Calculated properties

Crystal  Symmetry  System  Theory  Remark  V/N [Å^3/atom]  expt.
ordered Mg0.5Cd0.5Te  P-4m2  -  HSE  -  34.5  -
Ne  Im-3m  -  rVV10  doubtful: two programs disagree under rVV10  18.2  -
InZn4Cu5  P4/mmm  +1.6% [110] uniaxial strain  GGA-PBEsol  -  13.2  -
EuLi4P3  P4/mmm  -  GGA-PBEsol  -  16.4  -
Ba2PtO2F2  I4/mmm  -2.4% biaxial strain in the (110) plane  r²SCAN  -  16.9  -
Al6Ag2NiMo  Amm2  at a pressure of 3 GPa  EAM (force field)  doubtful: it relaxed to a cell whose proportions differ from the given one's by over 8%  16.3  -
AlCu2Ti  P6_3/mmc  (0001)-plane biaxial strain: +1.5%  PET-OMat-S (machine-learned potential)  -  14.4  unstrained AlCu2Ti (Fm-3m): volume 13.66 Å³/atom (diffraction)
TlInSe  C2/m  -  GGA-PBEsol  -  28.2  -